Simulation summary

## Ag2SnCl6 (R-3)
rSCAN results
calculated direct gap Eg,dir: 2.286 eV

## NaLi3ZrSe2S2 (Cmm2)
r2SCAN0+SOC results
calculated direct gap Eg,dir: 4.998 eV
median optical transition energy E_med: 7.836 eV

## PdAgZnAl (F-43m)
BEEF-vdW results
calculated electronic band gap: 0.0 eV

## WMoRuNi (Pmm2), -0.8% uniaxial strain along [010]
r²SCAN results
largest W–ligand distance in the first coordination shell: 2.763 Å
mean strain normal to the load axis: 0.262 %

## Mn2RhAuSb2 (P-4m2)
GGA-PBEsol results
mean atomic volume: 20 Å3/atom

## Sc4ZrTaCo6 (I4/mmm)
GGA-PBEsol results
K0: 135 GPa

## Mg2Cu (P-3m1)
WC results
ΔHf: 0.1 eV atom⁻¹
experiment: Mg2Cu (Fddd): formation enthalpy = -29 kJ/mol (by calorimetry)

## Al5N2PAs2 (R3m)
MACE-MPA-0 (machine-learned potential) results
stiffness matrix element C44: 34.23 GPa
Poisson's ratio (Voigt–Reuss–Hill average): 0.343
theoretical Vickers hardness (Hv, empirical model): 5.037 GPa
longitudinal sound speed in the polycrystalline material: 6.487 km s⁻¹
transverse elastic wave velocity in the polycrystal: 3.172 km s⁻¹
Debye temperature from elastic wave velocities: 410.8 K

## LaCdPS (R-3m), on the lattice of LaZnPS
GGA-PBEsol results
K0: 89 GPa

## AsNO (I212121), on the lattice of PNO
LDA results
hole effective mass (harmonic mean over directions): 1.509 m_0
Voigt–Reuss–Hill shear modulus: 19.13 GPa
E_Hill: 52.54 GPa
Poisson's ratio (Voigt–Reuss–Hill average): 0.373
longitudinal sound speed in the polycrystalline material: 4.433 km s⁻¹

## C10H10Br2CdN6O2 (P-1)
rVV10 results
Voigt–Reuss–Hill shear modulus: 7.60 GPa
E_Hill: 20.20 GPa
Poisson's ratio (Voigt–Reuss–Hill average): 0.329

## HfMnGaC (P-6m2), spins ferromagnetic
MVS results
net spin moment: 0.6 Bohr magnetons per atom

## S (sulfur) (P3221)
evGW0@r2SCAN results
calculated electronic band gap: 4.3 eV
experiment: S (native sulfur, Fddd): band gap = 2.6 eV (approximate)

## MnCoHfSi2 (I-4m2)
MACE-MPA-0 (machine-learned potential) results
remark: doubtful: it relaxed to a cell whose proportions differ from the given one's by over 8%
softest optical mode frequency at q = 0 (negative if unstable): 102.8 1/cm

## Si5Ge4Sn (Imm2), at 2 GPa
HSE results
calculated electronic band gap: 0.6 eV

## P4S3 (phosphorus sesquisulfide) (R-3m)
r2SCAN+D3(BJ) results
ΔHf: 0.0 eV atom⁻¹
experiment: P4S3 (Pnma): formation enthalpy = -224.6 kJ/mol (298 K)